DFT results

[r²SCAN+rVV10] K2NaPmBr6 in P21/c, No. 14: volume per atom = 33 Å³/atom
[r²SCAN] TbY4N5 in I4/mmm, No. 139: volume per atom = 15 Å³/atom
[r²SCAN] Sc2MnCo3 in P63/mmc, No. 194: volume per atom = 14 Å³/atom
[r²SCAN+rVV10] Cs5As2Br2 in Cmce, No. 64: volume per atom = 43 Å³/atom
[r²SCAN] NiCu6Au5 in Cmmm: volume per atom = 14 Å³/atom
[r²SCAN] Pa8HfS17 in C2/m, No. 12: volume per atom = 23 Å³/atom
[r²SCAN] Sc8CoZn2 in C2/m: volume per atom = 21 Å³/atom
[r²SCAN] Mo5MnRh6 in Cmmm, No. 65: volume per atom = 14 Å³/atom
[r²SCAN] HfVAl in Imma, No. 74: volume per atom = 17 Å³/atom
[r²SCAN] RhAuZn in P63/mmc, No. 194: volume per atom = 15 Å³/atom
[r²SCAN] Sc3CoSi2 in Pnma, No. 62: volume per atom = 18 Å³/atom
[r²SCAN] Ag4Au4In in I4/mmm, No. 139: volume per atom = 18 Å³/atom
[r²SCAN] RhCu4Zn5 in P4/mmm, No. 123: volume per atom = 13 Å³/atom
[r²SCAN+rVV10] Ba3Te2Br in C2/m, No. 12: volume per atom = 40 Å³/atom
[r²SCAN] Na2ZrGeS5 in Cmc21, No. 36: volume per atom = 23 Å³/atom
[r²SCAN] Sc5Pt2Ga5 in C2/m, No. 12: volume per atom = 18 Å³/atom
[r²SCAN] TiCr2 in Fd-3m, No. 227: volume per atom = 13 Å³/atom; vs lab value: TiCr2 (P63/mmc): volume 14.05 Å³/atom (diffraction)
[r²SCAN+rVV10] Pb2Sn3Se6 in C2/m, No. 12: volume per atom = 29 Å³/atom
[r²SCAN] LaMg2InGa in I4mm, No. 107: volume per atom = 25 Å³/atom
[r²SCAN] V4CoIr3 in I4/mmm, No. 139: volume per atom = 13 Å³/atom
[r²SCAN+rVV10] C4H12N6O4S2 in C2/c, No. 15: volume per atom = 9 Å³/atom; vs lab value: volume 10.26 Å³/atom (293 K, diffraction)
[r²SCAN] Ba2Mg4Ge3Si in P-4m2: volume per atom = 25 Å³/atom
[r²SCAN] Y4Ir2Pd in R-3m, No. 166: volume per atom = 23 Å³/atom
[r²SCAN+rVV10] K2Ga2Se3 in C2/m: volume per atom = 27 Å³/atom